[PET-MAD-S 1.6 (machine-learned potential)] Sc4C2SbAs (P-6m2): formation energy from the elements = -0.95 eV per atom
[DFT-r2SCAN] Cu2Hf5Mo (No. 139): formation energy from the elements = -0.01 eV per atom
[PET-OMAD-S (machine-learned potential)] Cu2HgGeS2Te2 (Fmm2): formation energy from the elements = -0.16 eV per atom
[BEEF-vdW] Hf3Pd5 (No. 123): formation energy from the elements = -0.75 eV per atom
[MACE-MPA-0 (machine-learned potential)] CGe5PbSi4Sn (No. 146): formation energy from the elements = 0.25 eV per atom
[DFT-PBEsol] ordered Cd0.625Hg0.375S (No. 156), P3m1 order with 12% unlike pairs: formation energy from the elements = -0.48 eV per atom
[SCAN+rVV10] Mg2CdZnS4 (P3m1): formation energy from the elements = -1.27 eV per atom
[revTPSS] C4Mo2TaW (No. 156) (remark: doubtful: it includes the strain energy of another functional's geometry): formation energy from the elements = -0.27 eV per atom
[DFT (LDA)] AlGa4Ir (No. 140) (remark: doubtful: it includes the strain energy of another functional's geometry): formation energy from the elements = -0.34 eV per atom
[DFT-PBEsol] Co7AgCuSn3 (Imm2): formation energy from the elements = 0.12 eV per atom
[RPA@r2SCAN] RuPdGe2Si2 (R-3m): formation energy from the elements = -0.07 eV per atom
[DFT-HSE06] Al2Ba2InS8V (No. 111): formation energy from the elements = -1.54 eV per atom
[r2SCAN+rVV10] V3Cr2 (I4/mmm) (remark: doubtful: it includes the strain energy of another functional's geometry): formation energy from the elements = 0.03 eV per atom
[DFT-HSE06] ordered Hf2Mo0.5W0.5Pb (No. 123) (remark: doubtful: it includes the strain energy of another functional's geometry): formation energy from the elements = -0.09 eV per atom
[DFT (LDA)] Ga4MnRh2 (No. 123) (remark: doubtful: it includes the strain energy of another functional's geometry): formation energy from the elements = -0.42 eV per atom
[PET-MAD-S 1.6+D3(BJ) (machine-learned potential)] F4HLi5 (No. 166): formation energy from the elements = -2.69 eV per atom
[DFT-PBEsol] Al2CoGa2 (No. 12): formation energy from the elements = -0.25 eV per atom
[TM] GeSe (No. 194) (remark: doubtful: it includes the strain energy of another functional's geometry): formation energy from the elements = -0.12 eV per atom [experiment: GeSe (Pnma): formation enthalpy = -50.3 kJ/mol (298.15 K)]
[DFT-r2SCAN] Cr3Fe (No. 223) (remark: doubtful): formation energy from the elements = 0.41 eV per atom
[DFT-r2SCAN] TiCu4 (I4/m): formation energy from the elements = -0.08 eV per atom [experiment: TiCu4 (Pnma): formation enthalpy = -27.65 kJ/mol, or -0.05731 eV/atom (calorimetry)]
[DFT-r2SCAN] AlB2-type B2Cr (remark: doubtful: it includes the strain energy of another functional's geometry): formation energy from the elements = -0.31 eV per atom [experiment: formation enthalpy = -130 kJ/mol (298 K)]
[DFT-r2SCAN] ordered Al1.25Ga0.75NAs (No. 160): formation energy from the elements = -0.53 eV per atom
[DFT-PBEsol] RuY (No. 166): formation energy from the elements = 0.12 eV per atom
[MS0] Nb3VPt4Si4 (Pm) (remark: doubtful: it includes the strain energy of another functional's geometry): formation energy from the elements = -0.78 eV per atom